Computed values

According to DFT-LDA, monoclinic CoPtGe2 (P2_1, No. 4) has a computed bandgap energy of 0.00 eV.
At the DFT (PBEsol) level, tetragonal Zn2SSe (P-4m2, No. 115) (-1% uniaxial strain along [100]) shows a V/N of 20.7 A^3/atom.
At the PET-OMAD-S (machine-learned potential) level, YSc2Al3N6 (C2/m) shows a V/N of 11.0 A^3/atom.
At the mBJ level, Lu2ScAlO6 (I4/m) (at 16 GPa) (remark: doubtful) shows a direction-averaged hole mass mh (harmonic mean) of 1.450 mₑ.
At the GFN1-xTB (tight binding) level, trigonal Si3C (P3m1, No. 156) (+2.4% biaxial strain in the (0001) plane, other dimensions held) shows an average DOS within approximately ±0.4 eV of the Fermi level of 0.161 states/eV per atom, an elastic strain energy of 14.52 meV atom⁻¹ and a mean in-plane stress σ∥ (positive = tensile) of 5.631 GPa.
According to DFT-LDA, willemite-II Si3N4 (at 6 GPa) has a computed bandgap energy of 3.96 eV. Experimentally, Si3N4 (amorphous) at ambient pressure has a band gap of 5.0 eV (approximate value).
At the SevenNet-l3i5 (machine-learned potential) level, tetragonal Pb3SnTi2O9 (P4mm, No. 99) shows a G_Hill of 19.77 GPa, an isotropic Young's modulus in the Voigt–Reuss–Hill (VRH) scheme of 53.88 GPa, an elastic constant C11 of 169.7 GPa, an elastic constant C12 of 85.35 GPa, an elastic constant C13 of 47.86 GPa and an elastic constant C33 of 47.74 GPa.
At the DFT (PBEsol) level, orthorhombic Ag3Cu3Sn2 (Pmm2, No. 25) (-1.5% biaxial strain in the (100) plane) shows an average DOS within approximately ±0.2 eV of the Fermi level of 0.265 states/eV per atom, an elastic strain energy of 3.151 meV atom⁻¹ and a mean in-plane stress σ∥ (positive = tensile) of -2.038 GPa.
According to PBE+D3(BJ), In5PAs4 (R3m) has a wavenumber of the lowest-lying optical phonon at the Brillouin zone centre (negative if imaginary) of 30.75 1/cm.
At the r²SCAN+rVV10 level, tetragonal SrPbNb2O6 (P4/mmm, No. 123) (+2% uniaxial strain along [001]) shows an average DOS within approximately ±0.2 eV of the Fermi level of 0.318 states/eV per atom.
At the revTPSS level, Sr3AsSb (Pm-3m) shows a direction-averaged hole mass mh (harmonic mean) of 0.097 mₑ.
At the GW (G0W0@PBEsol) level, cubic perovskite BaZrO3 (on the lattice of SrZrO3) shows a computed bandgap energy of 4.88 eV. Experimentally, unstrained BaZrO3 (cubic perovskite, Pm-3m) has a band gap of 4.76 eV (UV-visible transmittance).
At the DFT (PBE) level, orthorhombic ReNiP (Pnma, No. 62) shows a ΔHf of -0.26 eV/atom.
According to MACE-MPA-0 (machine-learned potential), monoclinic InGaNAs (Pm, No. 6) (-0.5% biaxial strain in the (001) plane) has a V/N of 19.3 A^3/atom.
According to DFT (PBE), La3Ni13C2 (P6/mmm) has a V/N of 13.4 A^3/atom.
According to WC, tetragonal MoWO6 (P4mm, No. 99) (+1.2% biaxial strain in the (110) plane) has a V/N of 14.2 A^3/atom.